r2SCAN meta-GGA gives rhombohedral perovskite LaAlO3 (biaxially strained by -1% in the (10-10) plane) a volume of 10.7 Å³ per atom. In experiments on unstrained LaAlO3 (R-3c), the volume is 11.05 Å³/atom (diffraction).
PET-OMAD-S+D3(BJ) (machine-learned potential) gives O1-NiO2 (P-3m1, trigonal) (uniaxial [1-100] strain of +1.6%) a volume of 9.8 Å³ per atom.
DFT (PBEsol) gives corundum-type Mg4Ta2O9 (biaxially strained by -0.75% in the (0001) plane) a volume of 10.7 Å³ per atom. Experimentally, unstrained Mg4Ta2O9 (P-3c1) has a volume of 10.82 Å³/atom (diffraction).
EAM (force field) predicts that Mg2NiAl (P63/mmc, hexagonal) (uniaxial [1-100] strain of +1.5%) has a volume of 19.1 Å³ per atom.
CHGNet 0.3.0 (machine-learned potential) predicts that B20 MnSi (biaxially strained by -1% in the (110) plane) has a volume of 11.3 Å³ per atom. In the lab, unstrained MnSi (P213) shows a volume of 11.84 Å³/atom (diffraction).
SevenNet-0+D3(BJ) (machine-learned potential) predicts that Cd3Zn5S6Te2 (P3m1) (+0.8% biaxial strain in the (0001) plane) has a volume of 23.8 Å³ per atom.
DFT (PBEsol) predicts that TaW2SiGe (Pmc21, orthorhombic) has a volume of 15.2 Å³ per atom.
PET-OMat-S (machine-learned potential) predicts that PdNiSi (P4/nmm) has a volume of 12.8 Å³ per atom.
PET-OMAD-S (machine-learned potential) predicts that CsGeTaS5 (P-1) (+3.6% biaxial strain in the (001) plane) has a volume of 27.2 Å³ per atom.
vdW-DF2 predicts that Hf5TaVC3 (P3m1, trigonal) (at 1.5 GPa) has a volume of 16.7 Å³ per atom.
HSE06 hybrid DFT gives ZrCrGaC (P3m1, trigonal) a volume of 14.7 Å³ per atom.
HSE06 hybrid DFT predicts that SrVO2H (P4/mmm) has a volume of 11.4 Å³ per atom.
SevenNet-l3i5 (machine-learned potential) gives CuAuSn (I4/mmm) (+3.6% uniaxial strain along [100]) a volume of 19.1 Å³ per atom.
DFT (PBEsol) gives Ge2Te5 (C2/m) a volume of 29.6 Å³ per atom.
r2SCAN meta-GGA predicts that Hg7O3Cl2 (Pbcm, orthorhombic) (biaxially strained by +2% in the (001) plane) has a volume of 22.9 Å³ per atom. In the lab, unstrained Hg7O3Cl2 (Pbcm) shows a volume of 22.02 Å³/atom (diffraction).
DFT (PBEsol) gives Ti4AuAl3 (P4/mmm, tetragonal) a volume of 15.9 Å³ per atom.
PBEsol+D3(BJ) gives Al3B3N3SbP2 (P31m, trigonal) a volume of 12.0 Å³ per atom.
SevenNet-l3i5 (machine-learned potential) gives SmTeF (P4/nmm) a volume of 22.1 Å³ per atom.
DFT (PBEsol) gives antifluorite Rb2O (at 1.5 GPa) a volume of 23.7 Å³ per atom. Measurements on Rb2O (Fm-3m) at ambient pressure find a volume of 25.52 Å³/atom (diffraction).
revTPSS gives rocksalt YN (biaxially strained by -1% in the (111) plane) a volume of 14.4 Å³ per atom. Experiment gives unstrained YN (Fm-3m) a volume of 14.65 Å³/atom (diffraction).
r2SCAN meta-GGA predicts that Pd2Au3AgIn3 (P-62m) (at 5 GPa) has a volume of 17.5 Å³ per atom.
SevenNet-l3i5 (machine-learned potential) predicts that vysotskite (PdS) (P42/m) has a volume of 17.8 Å³ per atom. Experimentally, it has a volume of 17.07 Å³/atom (diffraction).
MS0 gives BaHgAsF (P4/nmm, tetragonal) a volume of 23.3 Å³ per atom.
SOGGA predicts that Ir2CoPdSi2 (P3m1, trigonal) (biaxially strained by -1% in the (0001) plane) has a volume of 12.7 Å³ per atom.
DFT (PBEsol) predicts that TaTi3C2Ge2 (Pmm2) (-1.6% uniaxial strain along [001]) has a volume of 13.8 Å³ per atom.
DFT (PBEsol) gives MgV5O12 (C2, monoclinic) a volume of 13.2 Å³ per atom.
DFT (PBEsol) gives Lu2Cr2C3 (C2/m, monoclinic) (biaxially strained by -0.8% in the (100) plane) a volume of 12.3 Å³ per atom.
rVV10 gives C14H8Se2 (P21/c, monoclinic) a volume of 11.5 Å³ per atom. Experimentally, it has a volume of 12.07 Å³/atom (298 K, diffraction).
MEAM (force field) predicts that Fe2CoMn3 (P2/m) has a volume of 11.9 Å³ per atom.
DFT (PBEsol) gives Na2ZnSiSe4 (I-4) (at 6 GPa) a volume of 21.1 Å³ per atom.
PET-MAD-S 1.6+D3(BJ) (machine-learned potential) predicts that MgHg5S2Te4 (P3m1, trigonal) (biaxially strained by -1.2% in the (0001) plane) has a volume of 30.9 Å³ per atom.
r2SCAN meta-GGA predicts that Rb2AgNiF6 (Fm-3m, cubic) has a volume of 14.9 Å³ per atom.